| Crystal | Space group | Case | Method | Mean atomic volume [Å³ per atom] | observed |
|---|---|---|---|---|---|
| Na3Ag2AuC6 | C2/m | - | B3LYP | 19.6 | - |
| CdMgSeTe | R3m, rhombohedral | under 2 GPa | DFT (PBEsol) | 29.0 | - |
| PbNaTeF | P4/nmm, tetragonal | under 6 GPa | DFT (PBEsol) | 21.3 | - |
| GaBiO3 | Pcca, orthorhombic | +2.4% axial strain in the [001] direction | DFT (PBEsol) | 14.0 | - |
| In2Cd3Zn2S8 | F222, orthorhombic | - | DFT (r2SCAN) | 24.1 | - |
| Hg2Zn2Se3Te | C2 | - | hybrid DFT (HSE06) | 27.4 | - |
| VSc3O4Br4 | Fmm2, orthorhombic | under 3 GPa | r²SCAN+D3(BJ)-ATM | 18.4 | - |
| Ga2InN2As | P3m1, trigonal | - | DFT (PBEsol) | 16.2 | - |
| PdNbTi2 | Fm-3m, cubic | - | OFR2 | 15.7 | - |
| CaF2 | P4_2/mnm, tetragonal | - | DFT (r2SCAN) | 15.8 | CaF2 (Fm-3m): volume = 13.58 Å³/atom (diffraction) |
| SnCu4GeS6 | Cm, monoclinic | (100) biaxial strain, ε = +3% | N12 | 19.6 | - |
| In2B3Sb5 | R3m, rhombohedral | - | DFT (r2SCAN) | 24.2 | - |
| Zn3BeSe4 | I-42m, tetragonal | - | SG4 | 20.8 | - |
| Y2S2BrI | Pmm2, orthorhombic | - | HSE06+D3(BJ) | 29.9 | - |
| ZnSiN2 | R-3m, rhombohedral | - | DFT (r2SCAN) | 8.6 | - |
| A15 Nb3Te | - | - | DFT (LDA) | 17.5 | - |